compound	space group	method	r2SCAN gap without the coupling [eV]	measured
SrYAgTe2Se	#63	DFT-r2SCAN	1.24	-
NbIBrCl2	#71	DFT-r2SCAN	1.24	-
KNa2Cl3	#164	DFT-r2SCAN	5.80	-
C14H16CdN2O6S	#15	DFT-r2SCAN	2.85	-
BiPdSbO6	#163	DFT-r2SCAN	1.51	-
C16H20N2O6	P-1	DFT-r2SCAN	3.51	-
SbSe2	#8	DFT-r2SCAN	0.62	-
K3MgBr5	#140	DFT-r2SCAN	4.33	-
Cs2SrCdSb2	#26	DFT-r2SCAN	0.75	-
BaBi2Al4O12	I4/m	DFT-r2SCAN	2.31	-
Na3Bi	Fm-3m	DFT-r2SCAN	0.30	Na3Bi (6-layer polytype, P63/mmc): band gap = 0.07 eV (film, 4 layers, 4.5 K, scanning tunnelling spectroscopy)
CaMg2Ti2O7	#36	DFT-r2SCAN	3.02	-
C9H11Cl2NO2	#12	DFT-r2SCAN	4.93	-
SrZnV2O7	#14	DFT-r2SCAN	3.20	-
Rb3IO5	Cmcm	DFT-r2SCAN	2.70	-
β-LaSc3(BO3)4	R32	DFT-r2SCAN	4.89	-
Rb4Mg3H10	#64	DFT-r2SCAN	3.97	-
BaPb(CO3)2	#15	DFT-r2SCAN	4.81	-
CuBSeS	#9	DFT-r2SCAN	1.65	-
NaGaAs	#12	DFT-r2SCAN	0.46	-
NaTl5Br6	#12	DFT-r2SCAN	2.70	-
Zn4Se3S	P-43m	DFT-r2SCAN	2.01	-
C7H5MgNO5	#14	DFT-r2SCAN	3.38	-
LaAs5	#11	DFT-r2SCAN	0.21	-